formula & space group & functional & result & measured \\
\hline
PbMoO$_3$Se & Amm2 & DFT-PBE & average DOS within approximately ±0.2 eV of the Fermi level 0.245 states/eV per atom; maximum spin magnetic moment on a single atom 0.000 μ_B & - \\
AgCaP & P$\bar{6}$2m & DFT-r2SCAN & mass per unit volume 4.966 g/cm3; average distance from each atom to its closest neighbor 2.758 Å; lattice parameter a 7.034 Å; unit-cell edge length c 4.190 Å; average nearest-neighbor distance at the 12-coordinate Ag site 3.036 Å & a = 7.043, c = 4.161 Å (hexagonal ordered-Fe2P type, 300 K, powder XRD) \\